Benchmark for LiLa2Ge4Si2 (Cmmm)

Volume. Experiment gives 21.21 Å³/atom (293 K, diffraction). Calculations give 21.43 Å³/atom with r2SCAN.